formula & space group & observed & theory & remark & result \\
\hline
Ba2GeS4 & P21/m, monoclinic & - & HSE & - & calculated least direct gap 3.49 eV \\
CaY2S4 & Fd-3m, cubic & - & HSE & - & calculated least direct gap 3.53 eV \\
K2LiYF6 & Fm-3m & - & HSE & - & calculated least direct gap 9.10 eV \\
CaSO4 & I41/a, tetragonal & - & HSE & - & calculated least direct gap 8.33 eV \\
PbGeP2S6 & P21, monoclinic & - & HSE06+D3 & - & calculated least direct gap 2.81 eV; density 4.06 g/cm³; energy above competing phases 16 meV/atom \\
La2I3Br3 & P-6, hexagonal & - & HSE & - & calculated least direct gap 3.76 eV \\
Rb2RaH4 & I-42d, tetragonal & - & HSE & - & calculated least direct gap 3.94 eV \\
Mg2BiI & I-42d, tetragonal & - & HSE & - & calculated least direct gap 1.66 eV \\
Sr2LaVO6 & Cmc21 & - & HSE & - & calculated least direct gap 4.18 eV \\
RbIO3 & R3m, rhombohedral & band gap 4.0 eV (powder) & HSE & - & calculated least direct gap 3.97 eV \\
LiRhF4 & P21/c, monoclinic & - & r²SCAN & - & calculated least direct gap 1.29 eV \\
ZnAl2Se4 & I-4, tetragonal & band gap 3.52 eV (13 K, optical energy gap) & HSE & - & calculated least direct gap 3.36 eV \\
TaO(AsO4) & P4/n & - & r²SCAN & - & calculated least direct gap 4.42 eV \\
SnB2O3F2 & P31m, trigonal & - & HSE & - & calculated least direct gap 6.01 eV \\
TaSe2Cl2 & P-1, triclinic & - & HSE & - & calculated least direct gap 1.71 eV \\
SrCa2V2O8 & R-3, rhombohedral & - & HSE & - & calculated least direct gap 5.39 eV \\
SbO(AsO4) & C2/c & - & HSE & - & calculated least direct gap 4.09 eV \\
SnGe2O6 & P42/mnm & - & HSE & - & calculated least direct gap 3.29 eV; calculated band gap with spin-orbit coupling 3.29 eV \\
CuIn2Se3I & Cm, monoclinic & - & HSE06+D3 & - & calculated least direct gap 1.35 eV; density 5.69 g/cm³; energy above competing phases 18 meV/atom \\
BaPb(BO3)2 & R-3, rhombohedral & - & HSE06+D3 & - & calculated least direct gap 4.38 eV; density 5.76 g/cm³; energy above competing phases 4 meV/atom \\
CaZrO3 & R-3, rhombohedral & - & HSE & - & calculated least direct gap 6.57 eV \\
ZrSnS3 & Pnma, orthorhombic & band gap 1.21 eV (powder, optical measurement) & GGA-PBEsol & - & calculated least direct gap 0.75 eV \\
vacancy-ordered double perovskite K2PdCl6 & Fm-3m, cubic & - & HSE06+D3 & - & calculated least direct gap 2.28 eV; density 2.99 g/cm³; energy above competing phases -68 meV/atom \\
V2Mo5S13 & R3, rhombohedral & - & r²SCAN & - & calculated least direct gap 0.26 eV \\
PbCl2 & Fm-3m, cubic & PbCl2 (orthorhombic, Pnma): band gap 4.86 eV (5 K, from n=1 and n=2 excitons, assumed hydrogenic, exciton series) & HSE & - & calculated least direct gap 5.07 eV; calculated band gap with spin-orbit coupling 3.58 eV \\
RaScPb & I4/mmm, tetragonal & - & r2SCAN+rVV10 & - & calculated least direct gap 0.12 eV \\
Li2ZnF4 & P4122, tetragonal & - & HSE & - & calculated least direct gap 7.74 eV \\
Hg3(BO3)2 & R-3c, rhombohedral & - & HSE & - & calculated least direct gap 4.16 eV \\
LiCuCl2 & R-3m, rhombohedral & - & r²SCAN & - & calculated least direct gap 2.69 eV \\
CsSmS2 & R-3m, rhombohedral & - & HSE & 4f levels left out & calculated least direct gap 3.38 eV \\
CsCl-type CsBr & Pm-3m, cubic & band gap 7.3 eV (CsCl type, mostly low-temperature values) & r2SCAN+rVV10 & - & calculated least direct gap 5.29 eV \\
K3RhF6 & P21/c, monoclinic & - & HSE & - & calculated least direct gap 4.71 eV \\